Simulation summary

At the HSE level, TlSbTeSe (P21/m) shows a computed least direct gap of 0.92 eV.
According to HSE, orthorhombic RbInH2 (rubidium indium hydride) (Cmcm, #63) has a computed least direct gap of 1.50 eV, a density of 3.46 g/cm³ and an energy above competing phases of -36 meV/atom.
At the HSE level, cubic K2LiLuF6 (potassium lithium lutetium fluoride) (Fm-3m, #225) shows a computed least direct gap of 9.10 eV.
At the HSE level, orthorhombic RbCuTe4 (rubidium copper telluride) (P2_12_12_1, #19) shows a computed least direct gap of 0.90 eV.
According to HSE, beta-NaFeO2-type ZnGeN2 has a computed least direct gap of 3.25 eV. In experiments on it, the band gap is 3.2 eV (powder, diffuse reflectance at room temperature).
At the r²SCAN+rVV10 level, orthorhombic Sr(OH)2·2H2O (Fmm2, #42) shows a computed least direct gap of 4.43 eV.
According to HSE, Sn2BrF3 (Cmcm) has a computed least direct gap of 3.44 eV.
At the r²SCAN+rVV10 level, hexagonal KBaSb (potassium barium antimonide) (P-62m, #189) shows a computed least direct gap of 0.98 eV.
According to r²SCAN+U, NiF3 (R-3) has a computed least direct gap of 1.60 eV.
At the HSE level, rhombohedral CaRhF6 (calcium rhodium fluoride) (R-3, #148) shows a computed least direct gap of 2.36 eV.
At the HSE level, monoclinic BiHgO2I (P2_1/m, #11) shows a computed least direct gap of 2.74 eV.
At the r²SCAN+rVV10 level, tetragonal TiNF (P4/nmm, #129) shows a computed least direct gap of 1.51 eV.